{"compound": "SrO", "space_group": "Pm-3m", "system": "at 5 GPa", "method": "DFT-HSE06", "volume [Å³/atom]": 14.3, "experiment": "SrO (Fm-3m) at ambient pressure: volume 17.18 Å³/atom (diffraction)"}
{"compound": "PdAgSb4", "space_group": "P4/mmm", "method": "DFT-r2SCAN", "volume [Å³/atom]": 25.3}
{"compound": "CrRh2Pb", "space_group": "I4/mmm", "method": "DFT-r2SCAN", "volume [Å³/atom]": 15.9}
{"compound": "Hg3Be2S5", "space_group": "R3m", "system": "uniaxial [0001] strain of -2%", "method": "DFT-r2SCAN", "volume [Å³/atom]": 21.0}
{"compound": "Sr3Sn2O7", "space_group": "Cmcm", "method": "DFT-r2SCAN", "volume [Å³/atom]": 14.3, "experiment": "volume 14.12 Å³/atom (diffraction)"}
{"compound": "FeSn2 (iron distannide)", "space_group": "Fddd", "system": "AFM, alternating (001) planes", "method": "DFT-PBEsol", "volume [Å³/atom]": 18.2, "experiment": "FeSn2 (I4/mcm): volume 18.92 Å³/atom (295 K, diffraction)"}
{"compound": "MnNi6Zn", "space_group": "P4/mmm", "method": "DFT (LDA)", "volume [Å³/atom]": 10.4}
{"compound": "HgMg4Se2Te3", "space_group": "R3m", "system": "uniaxial [11-20] strain of -1.6%", "method": "DFT-PBEsol", "volume [Å³/atom]": 30.6}
{"compound": "GaAlPAs", "space_group": "Pmm2", "method": "DFT-PBEsol", "volume [Å³/atom]": 21.5}
{"compound": "InGaAl2N3P", "space_group": "Cm", "method": "DFT-PBEsol", "volume [Å³/atom]": 13.9}
{"compound": "Au2SiSe3", "space_group": "Cmc21", "method": "DFT-HSE06", "remark": "doubtful: it relaxed to a cell whose proportions differ from the given one's by over 8%", "volume [Å³/atom]": 30.3}
{"compound": "LaSO", "space_group": "Cmce", "system": "-1.2% biaxial strain in the (010) plane", "method": "DFT-r2SCAN", "volume [Å³/atom]": 19.2, "experiment": "unstrained LaSO (Cmce): volume 19.43 Å³/atom (diffraction)"}
{"compound": "Co3CuAl3", "space_group": "R3m", "method": "DFT-r2SCAN", "remark": "doubtful", "volume [Å³/atom]": 12.5}
{"compound": "MgZnCu2N", "space_group": "P4/mmm", "method": "DFT-r2SCAN", "volume [Å³/atom]": 13.6}
{"compound": "Mn4Co8Pb3Si", "space_group": "R-3m", "method": "PET-OMat-S (machine-learned potential)", "volume [Å³/atom]": 13.4}
{"compound": "WAlO4", "space_group": "Cmmm", "system": "uniaxial [010] strain of -0.75%", "method": "PET-OMAD-S (machine-learned potential)", "volume [Å³/atom]": 9.9, "experiment": "unstrained WAlO4 (C2/m): volume 9.78 Å³/atom (diffraction)"}
{"compound": "ZnSe (zinc monoselenide)", "space_group": "P63/mmc", "method": "r²SCAN+D3(BJ)", "volume [Å³/atom]": 18.6, "experiment": "ZnSe (F-43m): volume 22.76 Å³/atom (diffraction)"}
{"compound": "ScTe2", "space_group": "Immm", "method": "SevenNet-l3i5 (machine-learned potential)", "volume [Å³/atom]": 28.0}
{"compound": "NbCoNiAl", "space_group": "P42/mmc", "method": "DFT-r2SCAN", "remark": "doubtful", "volume [Å³/atom]": 13.2}
{"compound": "InGa3N3Sb", "space_group": "Cm", "system": "(001) biaxial strain, ε = -2.4%", "method": "DFT-PBEsol", "volume [Å³/atom]": 18.1}
{"compound": "BaAl2ZrO6", "space_group": "P21/c", "system": "(001) biaxial strain, ε = -1.2%", "method": "rigid-ion Morse (force field)", "volume [Å³/atom]": 13.1}
{"compound": "zinc metagermanate ilmenite", "system": "(11-20) biaxial strain, ε = -1.5%", "method": "DFT-PBEsol", "volume [Å³/atom]": 9.8}
{"compound": "MgTlAlTe4", "space_group": "I-4", "method": "DFT (LDA)", "volume [Å³/atom]": 32.4}
{"compound": "TiCr2NbO8", "space_group": "C222", "system": "under 6 GPa pressure", "method": "DFT-r2SCAN", "volume [Å³/atom]": 11.1}